cubic ferrosoferric oxide
functional: vdW-DF2
average volume per atom: 11.1 A^3/atom
experiment: volume = 10.56 Å³/atom (diffraction)

cubic niobium stannide
functional: AM05
average volume per atom: 18.1 A^3/atom
experiment: volume = 18.49 Å³/atom (diffraction)